First-principles data

At the r2SCAN+rVV10 level, a (331)-oriented BNb2Ru6 surface (space group No. 225) shows a surface formation energy of 3.4 J/m2.
At the r2SCAN+rVV10 level, CdAlSbTe (space group R3m) shows a r2SCAN Boltzmann-transport lattice thermal conductivity κl along the best-conducting direction at room temperature of 9.09 W m-1 K-1.
At the perturbation theory (r2SCAN) level, SeTe (space group No. 1) shows an optical dielectric constant (AMSET input) of 18.4.
According to HSE06, Ga2MoO6 (space group No. 136) has a calculated direct band gap of 2.10 eV, a density of 5.95 g/cm^3 and an energy above the lowest-energy combination of other phases of 123 meV/atom.
At the strained cells' stresses (r2SCAN+rVV10) level, In2S3TeZn (space group No. 10) shows a longitudinal elastic constant supplied to AMSET of 61 GPa.
According to HSEsol, ordered CaSe0.8S0.2 (space group No. 119) has a volume of 29 Å³/atom.
According to BSE on r2SCAN, nitrogen (N) (space group No. 167) has a linear dichroism at the N 1s absorption edge of 0.66 Mb and a redshift of the first nitrogen K-edge peak from the conduction band onset by the Bethe-Salpeter equation of 9.9 eV.
According to a Pourbaix diagram (r2SCAN, with tabulated energies of ions and oxides), kotulskite (palladium monotelluride) (space group No. 194) (pH: 7) has a Pourbaix decomposition energy at pH 7 and 1.23 V of 1.97 eV/atom, a mole fraction of constituent elements other than O and H leached or evolved as gas at 1.23 V, pH 7 of 50 % and a Pilling–Bedworth ratio for the O-containing solids formed at pH 7 and 1.23 V of 0.6.